Calculated properties

When Rh4Ni4Zn5C4 in Cmmm is calculated with GGA-PBE, the volume is 11.4 Å³/atom.
When LiHfAu2 in Fm-3m (at 2 GPa) is calculated with RPBE, the volume is 17.9 Å³/atom.
We ran PBE0 on tungsten disulfide (WS2) in #194 and found that its computed band gap is 2.10 eV. When WS2 (P63/mmc) is measured, the band gap is 1.35 eV (indirect, bulk).
When a sheet of Bi4SeTe5 (+2% uniaxial strain along a shortest lattice vector) is calculated with HSE06@PBE, the computed band gap is 1.32 eV.
We ran GGA-PBEsol on KCdLuH6 in P3m1 and found that its formation energy is -0.08 eV/atom.
We ran GGA-PBE on Cd5S2SeTe2 in #119 and found that its mean electron effective mass is 0.06 m_e.
We ran GGA-PBE on MoMnB2 in I41md and found that its density of states within about 0.2 eV of the Fermi level is 0.469 states/eV per atom, its spin polarisation near the Fermi level is -0.92 % and its largest spin moment on one atom is 1.899 μB.
When Ga2Si2O7 in #227 (pressurized to 6 GPa) is calculated with GGA-PBEsol, the mean electron effective mass is 0.29 m_e.
We ran GGA-PBE on CuAu-ordered Ga2PAs in P-4m2 (-2% biaxial strain in the (001) plane) (remark: without LO-TO splitting) and found that its highest zone-center phonon frequency is 350 cm-1.
When B2 AuZn in Pm-3m (+4.5% shear strain between [001] and [110]) is calculated with r²SCAN, the density of states within about 0.2 eV of the Fermi level is 0.226 states/eV per atom, the mean Fermi velocity is 15.71 10⁵ m/s, the energy relative to the unstrained cell is 5.916 meV/atom and the shear stress is 2.520 GPa.
We ran MACE-MPA-0 (machine-learned potential) on BaSrHf2S6 in P-6m2 and found that its lowest optical phonon at the zone centre (negative if imaginary) is -101.1 cm⁻¹.
We ran GGA-PBE on PbZnSeTe in #160 (remark: doubtful: the cell is unstable against strain in DFT) and found that its elastic constant C11 is 53.21 GPa, its elastic constant C12 is 20.39 GPa, its elastic constant C13 is 13.51 GPa, its elastic constant C33 is 29.84 GPa and its elastic constant C44 is -9.08 GPa.
We ran PBE+D3(BJ) on zinc germanium nitride (ZnGeN2) in #160 (remark: doubtful) and found that its mean distance from the Ge site to its first shell of neighbours is 1.785 Å.
We ran PBE+D3(BJ) on 4H-SnS2 in P63mc and found that its lattice constant a is 3.666 Å, its lattice constant c is 11.64 Å, its density is 4.481 g/cm³ and its mean distance to the nearest neighbour is 2.582 Å. As measured, it has a = 3.65, c = 11.8 Å (berndtite-4H). As measured, SnS2 (berndtite, P-3m1) has a density of 4.5 g/cm³ (synthetic).
We ran GGA-PBEsol on Zr3Ti2Si3 in #193 and found that its volume is 17.1 Å³/atom.
When Ag2PdSn in #6 ((001)-plane biaxial strain: -1%) is calculated with GGA-PBE, the volume is 18.1 Å³/atom.
When Ga2AsBi in #156 is calculated with MACE-MPA-0 (machine-learned potential), the bulk modulus is 42 GPa.
We ran RPBE on B2 LaMg in #221 and found that its density of states within about 0.2 eV of the Fermi level is 1.060 states/eV per atom and its mean Fermi velocity is 3.451 10⁵ m/s.
When Y5Ni19B6 in #191 is calculated with GGA-PBE, the volume is 12.1 Å³/atom.
When BaSrHf2O6 in P4/mmm (+3% biaxial strain in the (001) plane, other dimensions held) is calculated with PET-MAD-S 1.6+D3(BJ) (machine-learned potential), the energy relative to the unstrained cell is 30.94 meV/atom and the mean in-plane stress, positive in tension is 10.89 GPa.
When TaW3S8 in #187 is calculated with DFT-LDA, the density of states within about 0.4 eV of the Fermi level is 0.174 states/eV per atom.
When Cd3Mg5 in #25 is calculated with PET-MAD-S 1.6 (machine-learned potential), the shear modulus (Hill average) is 22.78 GPa and the Young's modulus (Hill average) is 58.66 GPa.
When a sheet of silicon tetrafluoride (SiF4) is calculated with DFT-LDA, the ionization energy is 11.02 eV.
We ran HSE on a sheet of Sc2BiSbSe4Te2 (remark: doubtful) and found that its ionization energy is 4.83 eV.
When H2CdTiO4 in #6 is calculated with GGA-PBE (remark: doubtful: it includes the strain energy of another functional's geometry), the formation energy is -1.76 eV/atom.
When hafnium germanate (HfGeO4) in #115 is calculated with r²SCAN, the mean electron effective mass is 0.28 m_e.
We ran r²SCAN on GaB2AsSb2 in #156 and found that its formation energy is 0.28 eV/atom.
When B2AlN3 in #44 is calculated with SevenNet-l3i5 (machine-learned potential), the bulk modulus is 271 GPa.
When Al3P2As in #156 is calculated with GGA-PBEsol, the lattice constant a is 3.918 Å, the lattice constant c is 9.596 Å, the density is 2.836 g/cm³ and the mean distance to the nearest neighbour is 2.382 Å.
When CoPtNi in #156 (+0.75% [11-20] uniaxial strain) is calculated with GGA-PBEsol, the net magnetic moment is 0.89 μB/atom.
When B2 NbRu in #221 is calculated with PET-MAD-S 1.6 (machine-learned potential) (remark: doubtful: the cell is unstable against strain in DFT), the shear modulus (Hill average) is 38.06 GPa, the Young's modulus (Hill average) is 106.6 GPa, the elastic constant C11 is 215.7 GPa, the elastic constant C12 is 160.8 GPa and the elastic constant C44 is 47.39 GPa.
When indium monotelluride (InTe) in #140 ((001)-plane biaxial strain: +1%) is calculated with DFT-LDA, the volume is 30.1 Å³/atom. As measured, unstrained InTe (Fm-3m) has a volume of 29.22 Å³/atom (diffraction).